Crystal	Symmetry	Case	Functional	Remark	Result	lab value
portlandite (CaH2O2)	-	(0001)-plane biaxial strain: +0.75%	rSCAN	-	hole mass (harmonic mean over directions) 1.322 m_e	-
AlYN2	P3m1, #156	(0001)-plane biaxial strain: -2.4%	LDA	-	calculated band gap 2.06 eV	-
ordered Mg0.2Cd0.8Se0.4Te0.6	I-4m2, #119	-	LDA	-	volume 30.7 Å³/atom	-
2H-silver	-	-	r2SCAN	doubtful: the k-mesh, or the interpolation on it, may be too coarse	lattice constant c 4.734 Å; mean distance to the nearest neighbour 2.903 Å; shortest distance from Ag to its first shell of neighbours 2.903 Å; longest distance from Ag to its first shell of neighbours 2.911 Å	a = 2.93, c = 4.79 Å (diffraction)
sodium zinc orthosilicate (Na2ZnSiO4)	Pc, #7	(001)-plane biaxial strain: -1.2%	HSE06@PBE	-	calculated smallest direct gap 5.408 eV	-
ordered MgTe0.5S0.5	P-4m2, #115	-	PBE	-	volume 28.2 Å³/atom	-
zinc rhodium oxide (ZnRh2O4)	Fd-3m, #227	-	AM05	-	calculated smallest direct gap 0.845 eV	band gap 2.2 eV (spinel, approximate)
PtPdS2	Pmm2, #25	-	MACE-MPA-0 (machine-learned potential)	-	formation energy -0.43 eV/atom	-
TiSnBa2O6	Fm-3m, #225	-	vdW-DF-C09	-	volume 13.4 Å³/atom	-
ScGaO3	R-3	-	PBEsol	-	volume 10.7 Å³/atom	-
chromium nitride (CrN)	I4/mmm, #139	-	HSE03	-	largest spin moment on one atom 2.672 μB	CrN (NaCl type): ordered moment 2.4 μB (for Cr, low temperature, neutron diffraction)
NbPbSr2O6	P4mm, #99	-	r2SCAN	-	density 6.201 g/cm³; mean distance to the nearest neighbour 2.147 Å; lattice constant a 4.093 Å; lattice constant c 9.133 Å; shortest distance from Pb to another atom 2.145 Å	-
PdCoOS	R3m	-2.4% uniaxial strain along [0001]	PBEsol	-	volume 12.5 Å³/atom	-
ordered In0.5Ga0.5S0.375Se0.625	P3m1, #156	-	PBE+D3	-	hole mass (harmonic mean over directions) 0.254 m_e	-
β-tin silicon	-	-	PET-OMAD-S (machine-learned potential)	-	bulk modulus 112 GPa	Si (diamond, Fd-3m): bulk modulus 97.88 GPa
InGa2Al2As5	R3m	-	r2SCAN	-	calculated smallest direct gap 0.718 eV	-
BiSbSe3	-	sheet, -2% biaxial strain in its plane	PBEsol	-	lowest optical phonon at the zone centre (negative if imaginary) 47.00 cm⁻¹	-
C15 LaPt2	Fd-3m, #227	-	r2SCAN	-	density of states within about 0.2 eV of the Fermi level 0.362 states/eV per atom	-
ordered Ga0.5In0.5As0.25Sb0.75	Pm, #6	-	r²SCAN+rVV10	doubtful: it includes the strain energy of another functional's geometry	formation energy -0.22 eV/atom	-
Ca3AsSb	Pm-3m, #221	under uniaxial strain of -2.4% in the [110] direction	GW (G0W0 from PBE)	-	calculated smallest direct gap 0.912 eV	-
magnesium metasilicate (MgSiO3)	Cm, #8	(100)-plane biaxial strain: +1.5%	SevenNet-0 (machine-learned potential)	doubtful: it relaxed to a cell whose proportions differ from the given one's by over 8%	energy relative to the unstrained cell 3.076 meV/atom; mean in-plane stress, positive in tension 3.082 GPa	-
wurtzite zinc oxide	P63mc, #186	-	PBE+D3(BJ)	-	calculated smallest direct gap 0.722 eV	band gap 3.2 eV (wurtzite)
C15 Ir2Ca	-	-	PBE	-	bulk modulus 167 GPa	-
MoFeSi2	P21, #4	(001)-plane biaxial strain: +2%	PBEsol	-	lattice constant a 4.746 Å; lattice constant b 4.715 Å; lattice constant c 4.594 Å; density 6.720 g/cm³; mean distance to the nearest neighbour 2.339 Å; shortest distance from Mo to its first shell of neighbours 2.445 Å	-